First-principles data

hexagonal Sb2Te [P-3m1] by r2SCAN+D3(BJ) → lattice constant a 4.308 Å, lattice constant c 17.78 Å, density 6.472 g/cm³, mean distance to the nearest neighbour 2.981 Å, shortest distance from Te to its first shell of neighbours 3.004 Å, longest distance from Te to its first shell of neighbours 3.166 Å [measured: a = 4.25, c = 17.58 Å]
chalcopyrite AgAlS2 [I-42d], +2.4% biaxial strain in the (110) plane by r2SCAN → lattice constant a 5.730 Å, lattice constant c 10.59 Å, density 3.806 g/cm³, mean distance to the nearest neighbour 2.343 Å, shortest distance from Ag to its first shell of neighbours 2.575 Å, longest distance from Ag to its first shell of neighbours 2.602 Å [measured: unstrained AgAlS2 (chalcopyrite, I-42d): a = 5.695, c = 10.26 Å, density = 3.94 g/cm³]
CrB-type YGe [Cmcm], -0.8% biaxial strain in the (001) plane by r2SCAN → lattice constant a 4.246 Å, lattice constant b 10.65 Å, lattice constant c 3.978 Å, density 5.966 g/cm³, mean distance to the nearest neighbour 2.817 Å, shortest distance from Ge to its first shell of neighbours 2.687 Å [measured: YGe (Cmcm): a = 4.262, b = 10.694, c = 3.941 Å (powder, diffraction, on the paper's own axes)]
AuInI2 [#12], -1% strain applied along the [100] axis by r2SCAN → lattice constant a 10.54 Å, lattice constant b 6.168 Å, lattice constant c 5.868 Å, density 5.837 g/cm³, mean distance to the nearest neighbour 2.683 Å, shortest distance from Au to its first shell of neighbours 2.599 Å
Bi2S3 [R-3c] by HSE06 → lattice constant a 7.227 Å, lattice constant c 18.53 Å, density 6.112 g/cm³, mean distance to the nearest neighbour 2.744 Å, shortest distance from Bi to its first shell of neighbours 2.744 Å, longest distance from Bi to its first shell of neighbours 2.897 Å [measured: Bi2S3 (Pnma): density = 6.73 g/cm³]
indium monoantimonide (InSb) by r2SCAN → lattice constant a 6.556 Å, density 5.577 g/cm³, mean distance to the nearest neighbour 2.839 Å, shortest distance from In to its first shell of neighbours 2.839 Å, longest distance from In to its first shell of neighbours 2.839 Å [measured: a = 6.479 Å (zincblende), density = 5.7751 g/cm³ (zincblende, 300 K)]
Zr2SSe3 [#1] by r2SCAN+D3(BJ) → lattice constant a 3.756 Å, lattice constant b 6.504 Å, lattice constant c 7.175 Å, density 5.018 g/cm³, mean distance to the nearest neighbour 2.623 Å, mean distance from Se to its 3 nearest neighbours 2.689 Å
Zn2Mg3 [#164] by r2SCAN → lattice constant a 4.553 Å, lattice constant c 5.477 Å, density 3.440 g/cm³, mean distance to the nearest neighbour 2.721 Å
SnAu2GeAs2 [#1] by PBEsol → lattice constant a 4.941 Å, lattice constant b 4.945 Å, lattice constant c 6.464 Å, density 8.892 g/cm³, mean distance to the nearest neighbour 2.505 Å
Ba3OS2 [#164] by HSE06 → lattice constant a 4.302 Å, lattice constant c 10.66 Å, density 4.781 g/cm³, mean distance to the nearest neighbour 3.017 Å, mean distance from Ba to its 6 nearest neighbours 3.059 Å
manganese aluminum (MnAl) [#123], at 10 GPa by PBEsol → lattice constant a 2.896 Å, lattice constant c 2.793 Å, density 5.805 g/cm³, mean distance to the nearest neighbour 2.479 Å, shortest distance from Al to its first shell of neighbours 2.479 Å, longest distance from Al to its first shell of neighbours 2.479 Å [measured: MnAl (τ (L1_0), P4/mmm) at ambient pressure: density = 5.2 g/cm³; MnAl (τ, tetragonally distorted CsCl type, P4/mmm) at ambient pressure: a = 2.77, c = 3.54 Å]
SnTiNb2S8 [#2], +3% strain applied along the [001] axis by r2SCAN+D3(BJ) → lattice constant a 6.728 Å, lattice constant b 6.703 Å, lattice constant c 7.238 Å, density 3.992 g/cm³, mean distance to the nearest neighbour 2.469 Å, shortest distance from S to its first shell of neighbours 2.448 Å
Li2TiO3 [Cmmm] by r2SCAN → lattice constant a 3.972 Å, lattice constant b 9.344 Å, lattice constant c 2.968 Å, density 3.308 g/cm³, mean distance to the nearest neighbour 1.960 Å, mean distance from Ti to its 6 nearest neighbours 1.970 Å [measured: Li2TiO3 (C2/c): density = 3.43 g/cm³]
Mn4Ce4SiGe3 [#107], at 15 GPa by r2SCAN → lattice constant a 5.746 Å, lattice constant c 12.22 Å, density 8.450 g/cm³, mean distance to the nearest neighbour 2.479 Å, shortest distance from Si to its first shell of neighbours 2.310 Å, longest distance from Si to its first shell of neighbours 2.310 Å
CsLaCdTe3 [Cmcm] by r2SCAN → lattice constant a 4.698 Å, lattice constant b 17.03 Å, lattice constant c 12.30 Å, density 5.174 g/cm³, mean distance to the nearest neighbour 3.084 Å, mean distance from Cd to its 4 nearest neighbours 2.865 Å [measured: a = 4.639, b = 16.702, c = 12.168 Å (293 K, diffraction, on the paper's own axes), density = 5.404 g/cm³ (orthorhombic, calculated from X-ray cell)]
AlGaCaSe2S2 [#4], -0.8% (010) biaxial strain by r2SCAN → lattice constant a 6.915 Å, lattice constant c 6.921 Å, density 3.515 g/cm³, mean distance to the nearest neighbour 2.372 Å, longest distance from Ga to its first shell of neighbours 2.423 Å